Calculated properties

* AlSiSe3 [#162], (0001)-oriented surface: r2SCAN meta-GGA IP 6.21 eV
* CuAu-ordered GaAlAs2 [P-4m2], (001) surface: r2SCAN meta-GGA γ_surf 0.95 J m-2
* PtPdBaSb2 [#129], gap: HSE06, wavelength: 365, period: 100, width: 30, height: 150: an index that was given by hand (remark: with an index that was given by hand) 365 nm extinction ratio as a wire-grid polarizer 24.1 dB, TM transmittance of the wire-grid polarizer at 365 nm 65 %, n (film, λ = 365 nm) 2.02, extinction coefficient k of the film at 365 nm 2.47
* AlGa2Er6 [#62]: r2SCAN+rVV10 bulk modulus 63 GPa
* L21 AlTiCo2: r2SCAN meta-GGA enthalpy of formation -0.60 eV atom⁻¹; vs measured: formation enthalpy -220 kJ/mol (powder, 298 K, high-temperature direct synthesis calorimetry)
* Ga4Se3S [P63mc]: derived from AMSET without the carriers' screening of phonons (r2SCAN's bands fitted to HSE06's, with spin-orbit coupling), and from the phonons' Boltzmann equation (r2SCAN+rVV10) peak n-type ZT at 900 K with the lattice thermal conductivity scaled from 300 K 0.41
* Zn4Se3S [#160]: HISS theoretical HISS band gap 2.93 eV, theoretical E_g^dir − E_g (HISS) 0.00 eV
* Zn3CdS4 [#121]: r2SCAN+rVV10 volume per atom 20.6 Å³/atom
* GaSb (gallium antimonide) [#139]: r2SCAN meta-GGA bulk modulus 60 GPa; vs measured: GaSb (zincblende, F-43m): bulk modulus 57 GPa
* Mg2Ca6N [#225]: r2SCAN meta-GGA volume per atom 30.5 Å³/atom
* MnP-type nickel germanide, (001)-oriented surface, no spin: r2SCAN meta-GGA workfunction 4.56 eV
* ZrBa4O6 [#167]: Boltzmann equation in r2SCAN relative coherence contribution to the lattice thermal conductivity at 300 K (BTE, r2SCAN) 19.16 %, highest-to-lowest directional ratio of lattice thermal conductivity κ_l at 300 K obtained by solving the BTE with r2SCAN force constants 1.53, lattice thermal conductivity along the least conductive direction at 300 K (BTE, r2SCAN) 1.75 W/(m·K), r2SCAN BTE mode-averaged phonon linewidth normalized by frequency at 300 K 3.30 %, isotropic average of the lattice thermal conductivity tensor at 300 K (Boltzmann transport, r2SCAN meta-GGA) 2.05 W/(m·K)
* AgTlSe [#62]: HSE06+D3 theoretical direct gap E_g^dir 1.15 eV, theoretical density 9.33 g/cm3, formation energy with respect to competing phases -22 meV/atom; vs measured: density 8.93 g/cm³ (TiNiSi type, X-ray diffraction)
* Cd2Sb2AsCl [#15]: r2SCAN+rVV10 theoretical density 5.53 g/cm3, formation energy with respect to competing phases 34 meV/atom, cohesive energy E_c 2.47 eV atom⁻¹
* AlMn3C [#221]: r2SCAN meta-GGA enthalpy of formation -0.18 eV atom⁻¹
* Al4Nb2Zr [#139]: anisotropic Eliashberg theory in r2SCAN r2SCAN superconducting critical temperature from the anisotropic Eliashberg equations with any spin–orbit coupling (SOC) correction applied 0.0 K